First-principles data

We ran GGA-PBEsol on CaAgGe [P-62m] and found that its cell volume per atom is 21 A^3/atom.
We ran PET-OMat-S (machine-learned potential) on LaIn$_2$N$_3$ [P-3m1] and found that its cell volume per atom is 15 A^3/atom.
We ran rev-vdW-DF2 on WMo$_3$Te$_8$ [Pmm2] and found that its cell volume per atom is 25 A^3/atom.
When Au$_2$CuClBr$_2$ [P3m1] is calculated with PBE+D3(BJ), the cell volume per atom is 21 A^3/atom.
We ran GGA-PBEsol on CaCu5-type LaCo$_5$ and found that its cell volume per atom is 14 A^3/atom. As measured, it has a volume of 14.96 Å³/atom (diffraction).
We ran PET-OMAD-S (machine-learned potential) on MoB (molybdenum monoboride) [I4$_1$/amd] (-2.4% (110) biaxial strain) and found that its cell volume per atom is 10 A^3/atom. When unstrained MoB (I41/amd) is measured, the volume is 10.23 Å³/atom (diffraction).
When Cu (copper) is calculated with GGA-PBE, the cell volume per atom is 12 A^3/atom. In experiments on Cu (Fm-3m), the volume is 11.81 Å³/atom (diffraction).
When Mg2CdZn3O6 [P3m1] (+2% biaxial strain in the (11-20) plane) is calculated with PBEsol+D3, the cell volume per atom is 10 A^3/atom.
When AlZrTaC$_3$ [C2/m] is calculated with PW91, the cell volume per atom is 11 A^3/atom.
We ran GGA-PBE on SnZnO$_2$ [Pm] and found that its cell volume per atom is 16 A^3/atom.
When VNbO$_4$ [Cmmm] (-4.5% [100] uniaxial strain) is calculated with MACE-MPA-0 (machine-learned potential), the cell volume per atom is 11 A^3/atom.
We ran optB88-vdW on Sb2S3 [R-3m] and found that its cell volume per atom is 25 A^3/atom. Measurements on Sb2S3 (Pnma) find a volume of 24.37 Å³/atom (diffraction).
When Nowotny–Juza lithium zinc phosphide is calculated with revPBE, the cell volume per atom is 16 A^3/atom. As measured, it has a volume of 16.08 Å³/atom (diffraction).
We ran GGA-PBEsol on Y$_2$InAs$_3$ [P-6m2] and found that its cell volume per atom is 24 A^3/atom.
When TlAlPAs [R3m] is calculated with GGA-PBE, the cell volume per atom is 26 A^3/atom.
We ran r2SCAN meta-GGA on C40 CrSi2 [P6222] (at 4.5 GPa) and found that its cell volume per atom is 11 A^3/atom. Measurements on CrSi2 (P6422) at ambient pressure find a volume of 12.02 Å³/atom (diffraction).
We ran optB88-vdW on SiSn [F-43m] and found that its cell volume per atom is 28 A^3/atom.
We ran r2SCAN+rVV10 on GaAl2B3N6 [P3m1] (at 6 GPa) and found that its cell volume per atom is 8 A^3/atom.
When Cd2Zn3S5 [R3m] (+2.4% biaxial strain in the (0001) plane) is calculated with GGA-PBE, the cell volume per atom is 23 A^3/atom.
When Tl$_2$Al$_2$SSe$_3$ [P3m1] is calculated with PBE+D3(BJ), the cell volume per atom is 26 A^3/atom.
When Ba$_2$ZrTiO$_6$ [P4/mmm] (at p = 12 GPa) is calculated with GGA-PBEsol, the cell volume per atom is 13 A^3/atom.
We ran CHGNet 0.3.0 (machine-learned potential) on Ca$_3$WO$_6$ (tricalcium tungstate) [R-3] (+2% (0001) biaxial strain) and found that its cell volume per atom is 15 A^3/atom. In the lab, unstrained Ca3WO6 (P21/c) shows a volume of 12.91 Å³/atom (diffraction).
We ran PET-MAD-S 1.6 (machine-learned potential) on CaGa$_2$ [P6/mmm] (starting from the P-3m1 structure) (remark: doubtful: it relaxed to a cell whose proportions differ from the given one's by over 8%) and found that its cell volume per atom is 23 A^3/atom.
When Cd$_4$SSe$_2$Te [P3m1] (P3m1 ordering, 20% unlike pairs) is calculated with Stillinger-Weber (force field), the cell volume per atom is 28 A^3/atom.
We ran GGA-PBE on HfZrTi$_2$O$_8$ [P-4m2] and found that its cell volume per atom is 11 A^3/atom.
We ran PBE+U on HgZnSSe [P3m1] and found that its cell volume per atom is 25 A^3/atom.
When Cd$_2$HgSeTe$_2$ [P3m1] is calculated with revPBE+D3(BJ), the cell volume per atom is 32 A^3/atom.
We ran GGA-PBE on Ru$_2$Co$_2$PtAl$_5$ [P4mm] (-2.4% [001] uniaxial strain) and found that its cell volume per atom is 13 A^3/atom.
We ran GGA-PBE on W$_7$Nb [C2/m] and found that its cell volume per atom is 16 A^3/atom.
We ran MACE-MPA-0 (machine-learned potential) on CoPdNi$_2$Si$_8$ [Cm] and found that its cell volume per atom is 14 A^3/atom.
When FePtNi6 [Pmm2] (+1.5% biaxial strain in the (001) plane) is calculated with EAM (force field), the cell volume per atom is 11 A^3/atom.
We ran RPBE on β-trisilicon tetranitride [P6$_3$/m] (at p = 20 GPa) and found that its cell volume per atom is 10 A^3/atom. As measured, Si3N4 (P63/m) at ambient pressure has a volume of 10.39 Å³/atom (150 K, diffraction).